First-principles data

Q: What does r2SCAN+rVV10 give for Ba4GaI3 (C2/m)?
A: The atomic volume is 43.2 Å3/atom.

Q: What does r2SCAN give for FePd5 (No. 65)?
A: The atomic volume is 14.6 Å3/atom.

Task: estimate the r2SCAN result for Ba5Bi2O2 (No. 46).
Answer: atomic volume 36.1 Å3/atom

Q: What does r2SCAN+rVV10 give for Sc5Te3 (P63/mcm)?
A: The atomic volume is 22.5 Å3/atom.

Q: What does r2SCAN give for ThMnCo4 (P-6m2)?
A: The atomic volume is 14.7 Å3/atom.

Q: What does r2SCAN give for Mn5Si3-type pentaniobium trisilicide?
A: The atomic volume is 16.2 Å3/atom.
Experiment gives Nb5Si3 (I4/mcm) a volume of 16.03 Å³/atom (diffraction).

Task: estimate the r2SCAN+rVV10 result for ZnAuGaSe3 (Cm).
Answer: atomic volume 23.6 Å3/atom

Q: What does r2SCAN give for NdRe2Fe10 (No. 71)?
A: The atomic volume is 13.7 Å3/atom.

Task: estimate the r2SCAN result for Sc3Mg2Pd3 (No. 193).
Answer: atomic volume 18.8 Å3/atom

Q: What does r2SCAN+D4 give for Ta8Al (No. 139)?
A: The atomic volume is 17.8 Å3/atom.

Task: estimate the PBEsol result for Sr11In3Ga4 (No. 225).
Answer: atomic volume 34.9 Å3/atom

Task: estimate the r2SCAN result for La5Pt6 (No. 65).
Answer: atomic volume 24.8 Å3/atom